Simulation summary

Q: What does DFT (LDA) give for Mg₃BN₃ [P4/mmm]?
A: The computed lowest direct band-gap energy E_dir is 0.384 eV.

Task: estimate the r²SCAN+SOC result for IrPt₇ [Fm3̄m].
Answer: electronic DOS in a window of about ±0.2 eV centered on the Fermi energy 1.444 states/eV per atom

Q: What does DFT-HSE06 give for Zr₂InB₂ [Cmmm]?
A: The Debye characteristic temperature from elastic data is 475.1 K.

Q: What does vdW-DF2 give for Hg₄MnSe₂Te₃ [Imm2] (remark: not the ground state; doubtful: it includes the strain energy of another functional's geometry)?
A: The ΔEf is 0.0 eV per atom.

Task: estimate the DFT (LDA) result for InAl₃AsSb₃ [R3m].
Answer: direction-averaged hole mass mh (harmonic mean) 0.134 m₀

Task: estimate the PET-OMAD-S (machine-learned potential) result for delafossite AgAlO₂ [R3̄m] ((101̄0) biaxial strain, ε = +1.6%).
Answer: E_strained − E_unstrained 6.960 meV atom⁻¹ and average in-plane normal stress (+ tensile, − compressive) 6.099 GPa

Task: estimate the r²SCAN+rVV10 result for PtNiCu₂ [P4/mmm].
Answer: (ρλ)_c 9.891 10⁻¹⁶ Ω m²

Task: estimate the RPA@r²SCAN result for CaNiCu2 [R3m].
Answer: ΔEf -0.1 eV per atom

Q: What does DFT-PBEsol give for GeSi5 [Imm2] (-2.25% uniaxial strain along [010], other dimensions held)?
A: The computed band gap Eg is 0.2 eV.

Task: estimate the MACE-MPA-0 (machine-learned potential) result for Sr4HfPbO8 [P2/m].
Answer: mean atomic volume 16 Å³ per atom

Task: estimate the DFT-PBEsol result for WPt₂Cu [Pmmm].
Answer: mean atomic volume 14 Å³ per atom

Task: estimate the AM05 result for YRuIrSi₂ [I4̄m2].
Answer: ΔEf -1.1 eV per atom

Q: What does DFT-PBEsol give for CdHg2ZnTe4 [Pmm2]?
A: The wavenumber of the lowest-lying optical phonon at the Brillouin zone centre (negative if imaginary) is 24.11 cm^-1.

Q: What does DFT-PBEsol give for Ti₂VGeSi₅ [C2]?
A: The wavenumber of the lowest-lying optical phonon at the Brillouin zone centre (negative if imaginary) is 123.7 cm^-1, the λ is 0.227 and the electron mean free path (EMFP) at 300 K is 13.43 nm.

Q: What does HSE06+BSE give for BaTiTa₂O₈ [P3̄m1]?
A: The EB of the lowest-lying direct exciton is 1.022 eV and the refractive index at 589 nm including excitonic effects is 2.049.

Task: estimate the r²SCAN+rVV10 result for NiAl₂ [P2₁/m].
Answer: mean atomic volume 13 Å³ per atom

Task: estimate the HSE06+D3 result for Be₂Cl₃I [Cm].
Answer: lattice parameter a 12.08 angstrom, b 5.370 angstrom, c-axis length 5.730 angstrom, mass per unit volume 2.477 g/cm3, average nearest-neighbor distance ⟨dNN⟩ 2.085 angstrom and β (conventional cell) 115.0 °

Q: What does DFT-HSE06 give for MgP₂ [I4₁22]?
A: The computed lowest direct band-gap energy E_dir is 2.032 eV.

Q: What does r²SCAN+SOC give for BaPt₃ [R3̄m]?
A: The electronic DOS in a window of about ±0.2 eV centered on the Fermi energy is 0.524 states/eV per atom.

Task: estimate the DFT-PBEsol result for Na₂Li₂ZrO₄ [C2/m].
Answer: computed band gap Eg 3.5 eV

As measured, GeO2 (P42/mnm) has a band gap of 4.6 eV (rutile, single crystal, spectroscopic ellipsometry).
Q: What does HSE12 give for rutile GeO2 [P42/mnm]?
A: The computed lowest direct band-gap energy E_dir is 4.317 eV.

Task: estimate the PET-OMAD-S (machine-learned potential) result for ScGa4AlN6 [P3m1].
Answer: B0 173 GPa

Task: estimate the r²SCAN+D3(BJ)-ATM result for CaCdZn₂Te₄ [R3m] (remark: without LO-TO splitting).
Answer: top zone-centre optical mode 238 cm^-1

Task: estimate the DFT-PBEsol result for SrLaAg2Sb2 [P-3m1].
Answer: wavenumber of the lowest-lying optical phonon at the Brillouin zone centre (negative if imaginary) 54.54 cm^-1, phonon-limited basal-plane resistivity at 300 K 46.18 μΩ cm, c-axis resistivity due to electron-phonon scattering at 300 K 172.3 μΩ cm, λ 0.344 and electron mean free path (EMFP) at 300 K 5.138 nm

Q: What does DFT-PBEsol give for K₂Li₂SeTe [P4mm]?
A: The elastic constant C13 is 15.85 GPa, the elastic constant C33 is 36.07 GPa, the elastic constant C44 is 12.23 GPa, the isotropic Poisson ratio (VRH) is 0.246, the longitudinal wave velocity of the polycrystalline aggregate is 3.690 km/s and the polycrystalline shear wave velocity is 2.143 km/s.

Q: What does DFT-PBEsol give for La₄SnS₃ [I4/mmm]?
A: The computed band gap Eg is 0.0 eV.

Task: estimate the vdW-DF3-opt2 result for Rb2TeF4Br2 [I4/mmm].
Answer: elastic constant C13 12.56 GPa, elastic constant C33 37.13 GPa, elastic constant C44 1.28 GPa, isotropic Poisson ratio (VRH) 0.404, longitudinal wave velocity of the polycrystalline aggregate 2.439 km/s and polycrystalline shear wave velocity 0.977 km/s

Task: estimate the DFT-r2SCAN result for ZnIn₂GeO₆ [R3̄] (remark: without LO-TO splitting).
Answer: top zone-centre optical mode 692 cm^-1

In experiments on K2ZrF6 (Cmcm), the volume is 14.46 Å³/atom (diffraction).
Q: What does DFT-PBEsol give for K₂ZrF₆ [P3̄1m]?
A: The mean atomic volume is 18 Å³ per atom.

Task: estimate the DFT-r2SCAN result for Li2V2SeS5 [P1].
Answer: mean atomic volume 23 Å³ per atom

Q: What does DFT-r2SCAN give for KIO3 [P63]?
A: The wavenumber of the lowest-lying optical phonon at the Brillouin zone centre (negative if imaginary) is 37.07 cm^-1.

Task: estimate the DFT-r2SCAN result for Co₂Al₂SiGe [Imma].
Answer: mass per unit volume 5.529 g/cm3, average nearest-neighbor distance ⟨dNN⟩ 2.404 angstrom, lattice parameter a 5.480 angstrom, b 5.483 angstrom, c-axis length 10.89 angstrom and average distance between Ge and its 10 nearest neighbours 2.622 angstrom